Calculated properties

Zr2GeSiO8 (C2/m); r²SCAN; heat of formation -2.91 eV per atom
ZnCdGaSc₃O₈ (R3m), at the lattice parameters of ZnCdGaAl₃O₈; AM05; average electron effective mass 0.39 m_0
3R-WS₂ (R3m), P = 3 GPa; GFN1-xTB (tight binding); mean atomic volume 16.2 Å3/atom [observed: WS2 (R3m) at ambient pressure: volume 17.74 Å³/atom (diffraction)]
YGaAl₂O₆ (R32), +3% (0001) biaxial strain; HSE06@PBE; calculated band gap 3.75 eV
Pb₂TiSnO₆ (Pmm2), +0.5% axial strain in the [100] direction; MACE-MPA-0 (machine-learned potential); ΔE vs. the undeformed cell 0.156 meV atom⁻¹; axial stress under uniaxial loading (tensile positive) 0.734 GPa
Al₂PN (P-4m2); PET-OMAD-S (machine-learned potential); mean atomic volume 14.8 Å3/atom
CoNi₇SiGe₇ (Cm), +1.5% (100) biaxial strain; PBEsol; ΔE vs. the undeformed cell 2.985 meV atom⁻¹; mean biaxial stress (tension positive) 2.626 GPa
tetragonal ZrO₂, -2.4% (001) biaxial strain; LAK; calculated direct band gap 4.950 eV [observed: ZrO2 (tetragonal, P42/nmc): smallest direct gap 5.87 eV (film, nanostructure, 5 nm layers in Al2O3 nanolaminate, Al2O3 absorption subtracted, optical transmission and reflection)]
FeCo9 (Amm2), -2% uniaxial strain along [010]; EAM (force field); mean atomic volume 11.1 Å3/atom
InS, sheet, +1.5% uniaxial strain in its plane, at right angles to a shortest lattice vector; rev-vdW-DF2 (remark: without LO-TO splitting); ω_max(Γ) 281 cm⁻¹
InBNSb (P3m1); PBE+D4; near-Fermi-level density of states (DOS, window half-width ≈ 0.2 eV) 0.134 states/eV per atom
PbRuSe₄ (Cmmm); r²SCAN; near-Fermi-level density of states (DOS, window half-width ≈ 0.4 eV) 0.902 states/eV per atom; largest local spin magnetic moment μ_spin 1.154 Bohr magnetons
Li₃SbS₄ (I-42m); PBEsol; volumetric mass density 2.630 g/cm^3; mean NN distance 2.381 Å; cell length a 5.629 Å; cell parameter along the c axis 10.79 Å; mean distance between the lithium site and the 4 closest atoms 2.421 Å
LiFe₂P₂O₈ (Cm); PBE+U; cell length a 8.137 Å; b lattice parameter 5.413 Å; cell parameter along the c axis 6.395 Å; β angle of the conventional unit cell 91.20 deg
FeNi₂O₄ (Fd-3m), -1.5% (001) biaxial strain; PBEsol (remark: doubtful); near-Fermi-level density of states (DOS, window half-width ≈ 0.4 eV) 0.746 states/eV per atom; ΔE vs. the undeformed cell 1.919 meV atom⁻¹; mean biaxial stress (tension positive) -2.483 GPa
Ti₂SiO₆ (C2); PBEsol (remark: doubtful); hole conductivity effective mass (directional harmonic mean) 2.214 m_0
Pb₂ZrSnO₆ (P4mm); PBEsol (remark: doubtful: it includes the strain energy of another functional's geometry); heat of formation -1.97 eV per atom
CoGa₂Te₄ (P-42m); PBE; heat of formation -0.18 eV per atom
ZnGeN₂ (P-6m2), P = 6 GPa; PBE+D3(BJ) (remark: doubtful); near-Fermi-level density of states (DOS, window half-width ≈ 0.2 eV) 0.304 states/eV per atom
W2Mo5 (C2/m), at 5 GPa; MACE-MPA-0 (machine-learned potential); mean atomic volume 15.6 Å3/atom
AlPN2 (P-6m2); PBE+D3(BJ); volumetric mass density 2.933 g/cm^3; mean NN distance 1.814 Å; cell length a 3.142 Å; cell parameter along the c axis 5.691 Å; mean distance between the phosphorus site and the 3 closest atoms 1.814 Å
Pb₂ZrTiO₆ (I4/m); PBE (remark: doubtful); hole conductivity effective mass (directional harmonic mean) 0.736 m_0
KLi6BiO6 (R-3m), +1.5% uniaxial strain along [1-100], other dimensions held; PBE (remark: doubtful); hole conductivity effective mass (directional harmonic mean) 1.762 m_0
L11 PtAg (R-3m); optB88-vdW; calculated band gap 0.00 eV